Calculated properties

Within hybrid DFT (HSE06), TiLaN2 (P4/mmm) is found to have a DOS near E_F (about ±0.2 eV) of 0.199 states/eV per atom and a mean carrier speed at the Fermi energy of 5.075 10⁵ m/s. Within DFT (PBEsol), Ba2CuAuO4 (C2/m) is found to have a m_h* (harmonic average over directions) of 1.365 m_e, an isotropic shear modulus μ (Hill approximation) of 25.48 GPa, a Young's modulus (Voigt–Reuss–Hill average) of 69.17 GPa, a ν (Hill average) of 0.357 and a longitudinal sound speed in the polycrystalline material of 3.941 km/s. Within TM, Zr6CdGa (Pm-3) is found to have an E_form of -0.2 eV per atom. Within hybrid DFT (HSE06), B5N4P (I-4) (uniaxial [001] strain of +2.4%, laterally clamped) is found to have a calculated minimum vertical band gap of 4.731 eV. SnAlSc6 (P4/mmm) was studied in DFT (LDA) (remark: doubtful: it includes the strain energy of another functional's geometry), where its E_form equals -0.4 eV per atom. rhombohedral Bi2Se3 (R-3m) (+2.4% uniaxial strain along [11-20]) was studied in rVV10, where its lowest optical-branch frequency at the BZ center (negative for an imaginary mode) equals 38.59 1/cm. Within SevenNet-l3i5 (machine-learned potential), Ag3LiY2Ba2 (I4mm) is found to have a polycrystalline transverse sound velocity of 1.484 km/s and an elastic-constant Debye temperature T_D of 158.7 K. Within PET-MAD-S 1.6+D3(BJ) (machine-learned potential), Na2Be2AsP (C2/m) is found to have an E_form of -0.6 eV per atom. ordered Ba0.25Sr0.5Ca0.25O (Cmmm) was studied in TPSS, where its calculated bandgap energy equals 2.8 eV. InRh2NiC (P4/mmm) was studied in MACE-MPA-0 (machine-learned potential), where its isotropic shear modulus μ (Hill approximation) equals 74.02 GPa, its Young's modulus (Voigt–Reuss–Hill average) equals 198.0 GPa, its second-order elastic constant C11 equals 327.7 GPa, its second-order elastic constant C12 equals 158.9 GPa, its second-order elastic constant C13 equals 139.8 GPa and its second-order elastic constant C33 equals 297.0 GPa. Within DFT (r2SCAN), MoLuO4Cl (P-1) ((001) plane strained biaxially by +2%, remaining dimensions unchanged) is found to have a lowest optical-branch frequency at the BZ center (negative for an imaginary mode) of 65.05 1/cm, an ε_∞ (isotropic average) of 3.525 and a polarization-averaged long-wavelength refractive index of 1.878. Within BLYP, Al2Hf (P6/mmm) is found to have a V/N of 19 Å³/atom. W4Nb (I4/mmm) was studied in DFT (PBEsol), where its electron-phonon resistivity at 300 K equals 4 μΩ-cm. Ga2CuPSe2 (I-4m2) (in the unit cell of CuIn2PSe2) was studied in hybrid DFT (HSE06), where its calculated bandgap energy equals 0.6 eV. ordered In0.4Al0.6N (R-3m) was studied in MACE-MPA-0 (machine-learned potential), where its E_form equals -0.5 eV per atom. tetragonal zircon BVO (I4_1/amd) (+2.25% (001) biaxial strain) was studied in vdW-DF-cx, where its V/N equals 15 Å³/atom. When unstrained BiVO4 (I41/amd) is measured, the volume is 14.63 Å³/atom (diffraction). Zr3SSe5 (P3m1) was studied in r2SCAN+rVV10, where its calculated bandgap energy equals 0.6 eV. Within DFT (PBEsol), V2HfCN2 (I4mm) is found to have a lowest optical-branch frequency at the BZ center (negative for an imaginary mode) of 139.9 1/cm. Ir2MoTa (Cmmm) was studied in DFT (r2SCAN), where its unit cell dimension a equals 5.597 Å, its b equals 7.771 Å, its c-axis lattice parameter equals 2.809 Å, its ρ equals 17.98 g/cm^3 and its ⟨d_NN⟩ equals 2.776 Å. ScLa4 (R-3m) (under 2 GPa) was studied in rMS-RPBEl, where its V/N equals 32 Å³/atom. Within WC, β-molybdenum digermanide (uniaxial strain ε = -3.6% along [100]) is found to have a lowest optical-branch frequency at the BZ center (negative for an imaginary mode) of 206.7 1/cm. Within DFT (PBEsol), Be3Mg2S2Se3 (R3m) is found to have a static dielectric constant κ of 8. Mg4IrPdLa2 (Amm2) was studied in DFT (PBEsol), where its V/N equals 23 Å³/atom. Within DFT (r2SCAN), HfGeSi2O8 (Immm) is found to have a m_h* (harmonic average over directions) of 1.517 m_e, an isotropic shear modulus μ (Hill approximation) of 148.7 GPa, a Young's modulus (Voigt–Reuss–Hill average) of 376.9 GPa, a ν (Hill average) of 0.268 and a longitudinal sound speed in the polycrystalline material of 8.531 km/s. VTaCaO6 (Cm) was studied in DFT (r2SCAN), where its E_form equals -3.0 eV per atom. SnHfTe3S (P-1) was studied in rev-vdW-DF2, where its DOS near E_F (about ±0.4 eV) equals 0.409 states/eV per atom. Mg2Zr3 (R-3m) was studied in DFT (PBEsol), where its lowest optical-branch frequency at the BZ center (negative for an imaginary mode) equals 91.23 1/cm. Within optB88-vdW, Sn4Se3S (Cm) (remark: doubtful: it includes the strain energy of another functional's geometry) is found to have an E_form of -0.3 eV per atom. Within PET-OMAD-S+D3(BJ) (machine-learned potential), LuLiC (F-43m) is found to have a V/N of 13 Å³/atom. ordered Ba0.5Sr0.5C2 (P-1) was studied in hybrid DFT (HSE06) (remark: doubtful: it includes the strain energy of another functional's geometry), where its excess enthalpy over a mechanical mixture of C2/c BaC2 and C2/c SrC2 equals 0.991 meV atom⁻¹. BaLa2ZnTe5 (I4/mcm) was studied in DFT (r2SCAN) (remark: doubtful), where its static dielectric constant κ equals 25. stannite Cu2CdSnS4 (I-42m) (+2.4% uniaxial strain along [001]) was studied in PET-OMAD-S (machine-learned potential), where its V/N equals 21 Å³/atom.